Compound, Symmetry, System, Method, Remark, Result, measured
ordered Hf0.25Ti0.75O2, "Immm, No. 71", -0.8% uniaxial deformation along [100], r2SCAN+D3(BJ)-ATM, -, calculated minimum vertical band gap 2.561 eV, -
PdSBr, "C2/m, No. 12", -, r2SCAN+rVV10, -, atomic volume 23 Å^3/atom, -
PbO (lead(II) oxide), "P63mc, No. 186", -, DD-r2SCANH, -, calculated minimum vertical band gap 3.192 eV, "PbO (P4/nmm): smallest direct gap 2.84 eV (300 K, optical absorption)"
ordered SrSe0.25Te0.75, "Cmmm, No. 65", "+2.4% [100] uniaxial strain, lateral dimensions fixed", HSE06, doubtful, electron effective mass 0.36 m0, -
TaPt2Pd, "Pmmn, No. 59", -0.8% (001) biaxial strain, SevenNet-l3i5 (machine-learned potential), -, E_strain 1.877 meV per atom; mean biaxial stress (tension positive) -2.402 GPa, -
Fe4Pt4Ni, "I4/mmm, No. 139", -, EAM (force field), -, incompressibility 202 GPa, -
CoCN2 (cobalt carbodiimide), "P63/mmc, No. 194", -, HSE06, -, atomic volume 9 Å^3/atom, -
Mg2AgGaSeO3, "Cm, No. 8", -, GW (G₀W₀@HSE06), -, calculated minimum vertical band gap 2.889 eV, -